Crystal & Symmetry & Case & Functional & Remark & Result & lab value \\
\hline
IrPt3Ge4 & Pm & on the lattice of IrPt3Si4 & GGA-PBEsol & - & density of states within about 0.2 eV of the Fermi level 0.241 states/eV per atom & - \\
Te4 V1 Y1 & P-6m2 & at a pressure of 1.5 GPa & GGA-PBEsol & - & net magnetic moment 0.17 μB/atom & - \\
silicon carbide & P3m1 & - & PW91 & - & formation energy -0.25 eV/atom & SiC (β, cubic, F-43m): formation enthalpy -0.338 eV/atom (298 K) \\
CdZnCl4 & - & sheet, +3.6% biaxial strain in its plane & GGA-PBE & doubtful & lowest optical phonon at the zone centre (negative if imaginary) 38.92 cm⁻¹ & - \\
Pt2 Th1 & Fd-3m & - & LDA & - & density of states within about 0.2 eV of the Fermi level 0.843 states/eV per atom & - \\
Cd1 Te5 Zn4 & I-4m2 & +0.5% uniaxial strain parallel to [001] & LDA & - & mean transverse strain -0.184 % & - \\
CoAu2Cu & C2/m & - & EAM (force field) & - & bulk modulus 154 GPa & - \\
W3MoS2Se6 & Pm & +1.5% uniaxial strain along [010] & optB88-vdW & - & volume 20.8 Å³/atom & - \\
Al1 Ga1 P2 & P3m1 & at a pressure of 2 GPa & GFN1-xTB (tight binding) & - & volume 21.3 Å³/atom & - \\
Co2 Ni3 Si10 & R-3m & - & GGA-PBE & - & density of states within about 0.4 eV of the Fermi level 0.185 states/eV per atom & - \\
YGaAlN3 & Cm & Cm order with 29% unlike pairs & GGA-PBE & - & volume 13.1 Å³/atom & - \\
rutile-type tantalum dioxide & - & - & GGA-PBE & - & density 9.822 g/cm³; mean distance to the nearest neighbour 2.025 Å; lattice constant a 4.996 Å; lattice constant c 2.884 Å; mean distance from the Ta site to its 6 nearest neighbours 2.066 Å & density 10 g/cm³ (tetragonal, 298 K), a = 4.709, c = 3.065 Å (tetragonal) \\
Ge5 Si1 Sn6 & Cm & - & r2SCAN+SOC & - & density of states within about 0.4 eV of the Fermi level 0.057 states/eV per atom & - \\
γ-indium monoselenide & R3m & - & GLLB-SC & - & mean electron effective mass 0.10 m_e & electron mass 0.138 m_e (gamma polytype, rhombohedral, in the basal plane, cyclotron mass measurement) \\
CsCl-type MgSc & - & -1% uniaxial strain parallel to [110] & GGA-PBEsol & - & volume 22.5 Å³/atom & - \\
Al3 As2 Sb1 & I-4m2 & - & MACE-MPA-0 (machine-learned potential) & - & elastic constant C44 41.82 GPa; Poisson's ratio (Hill average) 0.309; Vickers hardness (empirical estimate) 4.457 GPa; longitudinal speed of sound in a polycrystal 5.255 km/s; transverse speed of sound in a polycrystal 2.764 km/s; elastic Debye temperature 313.6 K & - \\